Calculated properties

Compound	Symmetry	System	Functional	Remark	Result	experimental value
3R-molybdenum disulphide	R3m, #160	2D slab, 4 layers	GGA-PBEsol	-	conduction-band effective mass 0.70 m_e	-
ordered SnPtS₃.₅Se₀.₅	Cm, #8	-	PET-OMat-S+D3(BJ) (machine-learned potential)	-	atomic volume 20.9 Å³/atom	-
CN₄Si₂	Aea2, #41	-	GGA-PBE	-	atomic volume 13.5 Å³/atom	-
ordered HfPtSe₀.₅S₁.₅Te₂	-	2D slab	GGA-PBE	-	mixing energy relative to isostructural HfPtS₂Te₂ and HfPtSe₂Te₂ sheets -11.58 meV atom⁻¹	-
Li3Bi	P63/mmc	(0001) surface, 16.9 Å film	HSE	-	ionization potential (IP) 3.26 eV	Li3Bi (Fm-3m): ionisation energy = 3.6 eV (photoemissive threshold)
GaAl4P5	I-4	(100) surface, 13.0 Å film	HSE06@PBE	-	computed Eg^dir 1.692 eV	-
N₆TaW₅	P3m1, #156	-	r²SCAN	-	a-axis lattice constant 2.943 Å; cell length c 19.14 Å	-
ordered Mg₀.₅Zn₀.₅O	P4̄m2, #115	-	GGA-PBEsol	-	compression modulus 133 GPa	-
face-centered cubic titanium(001) slab	-	16.2 Å film	GGA-PBEsol	-	surface energy σ 1.79 J/m^2	Ti (phase not stated): mean surface energy = 1.7 J/m² (high temperature, printed temperature unit doubtful)
ordered Sn₀.₁₂₅Ge₀.₆₂₅Si₀.₂₅	P3m1, #156	P substitutional on Sn (P_Sn), 1 in 4	GGA-PBE	-	energy of substitution 0.02 eV	-
rutile manganese difluoride	P4₂/mnm, #136	neutral Li interstitial (Liᵢ), 24-atom cell	MS2	doubtful	net spin magnetisation per cell 0.001 μ_B; largest on-site spin moment 4.588 μ_B	-
InGaO3	R-3	(0001) surface, 14.1 Å film	GGA-PBEsol	-	average nearest-neighbor distance 1.986 Å; distance between the top and bottom atomic planes of the slab 12.02 Å; shortest interatomic contact 1.920 Å	-
tantala(010) slab	Cmmm, #65	13.0 Å film	PET-MAD-S 1.6 (machine-learned potential)	-	surface energy σ 0.77 J/m^2	-
Be₄MgSSe₄	Imm2, #44	Sb substitutional on S (Sb_S), 1 in 5	GGA-PBE	-	net spin magnetisation per cell 1.002 μ_B; largest on-site spin moment 0.258 μ_B	-
Cd₃Sc	P6₃/mmc, #194	neutral vacant Cd site (Va_Cd), 24-atom cell	r²SCAN	-	mean radial shift ⟨Δr⟩ of the defect's first neighbours (negative if inward) -0.038 Å; maximum host-atom displacement 0.070 Å	-
ordered Sb₂S₀.₅Se₀.₅Te₂	Cm, #8	2D slab, 2 layers	PBE+D3(BJ)	-	cleavage energy 0.50 J/m^2	-
AlInMgO₄(112̄0) slab	R3m, #160	8.2 Å film	GGA-PBE	-	EA 3.69 eV	-
FeNi	P-6m2	-	PET-OMat-S (machine-learned potential)	-	atomic volume 11.2 Å³/atom	FeNi (P4/mmm): volume = 11.49 Å³/atom (diffraction)
Ge₄Si₅Sn₃	P31m, #157	-	PET-OMat-S (machine-learned potential)	-	ΔHf 0.12 eV atom⁻¹	-
GeO₈Zr₃	I4̄2m, #121	-	PBE0@PBE	-	computed width of the largest electronic gap close to EF 6.764 eV; computed HOMO-LUMO gap 6.764 eV	-
AsIn₃NP	P3m1, #156	neutral vacant N site (Va_N), 24-atom cell, from the pure elements	DFT-LDA	-	E_f 0.41 eV	-
AgInSn(112̄0) slab	P3m1, #156	5.2 Å film	GGA-PBEsol	-	surface energy σ 0.55 J/m^2	-
Pb₄Se₄SnTe	R3m, #160	-	PET-OMat-S (machine-learned potential)	-	C44 29.45 GPa; Hill-averaged Poisson ratio 0.276; polycrystalline longitudinal elastic wave velocity vl 2.954 km s⁻¹; speed of sound (shear waves, polycrystal) 1.643 km s⁻¹; Debye temperature from elastic wave velocities 174.1 K	Pb0.8Sn0.2Se0.8Te0.2 (alloy, Fm-3m): Debye temperature = 189.3 K (from elastic constants, from measured sound speeds)
zinc-blende aluminum arsenide(110) slab	-	6.1 Å film	PET-MAD-S 1.6+D3(BJ) (machine-learned potential)	-	surface energy σ 1.03 J/m^2	-
Pt2S2SeTe	P3m1	sheet, 1 layer	GGA-PBE	doubtful	EA 5.06 eV	-
BaGe₂Pb	C2/m, #12	-	GGA-PBE	-	ΔHf -0.28 eV atom⁻¹	-
Ge₂Sb₂Se₅	P3̄m1, #164	2D slab, 1 layer	r2SCAN+rVV10	-	ΔHf -0.20 eV atom⁻¹	-
3R-niobium disulphide	-	-	LDA (VWN)	-	DOS within ~0.2 eV of EF 0.859 states/eV per atom; avg. Fermi velocity vF 2.548 10⁵ m/s	-
PtS₂Se₂Sn	P3m1, #156	Cl substitutional on S (Cl_S) (site 2 of 2), 1 in 8	PET-OMat-S (machine-learned potential)	doubtful: it includes the strain energy of another functional's geometry	energy of substitution -0.57 eV	-
titanium orthosilicate(010) slab	Cmmm, #65	12.7 Å film	GGA-PBE	-	average nearest-neighbor distance 1.816 Å; distance between the top and bottom atomic planes of the slab 12.06 Å; shortest interatomic contact 1.704 Å	-
ordered ZnIn₀.₅Al₁.₅O₄	P1, #1	N substitutional on O (N_O) (site 1 of 8), 1 in 16	GGA-PBEsol	-	a-axis lattice constant 3.154 Å; cell parameter along the b axis 5.495 Å; cell length c 8.706 Å; average distance from the impurity site to the 4 nearest atoms 2.051 Å; change in cell volume per atom 0.338 %	-
Ge₂HfPt(100) slab	Pmn2₁, #31	7.7 Å film	r2SCAN+rVV10	-	DOS within ~0.2 eV of EF 0.608 states/eV per atom	-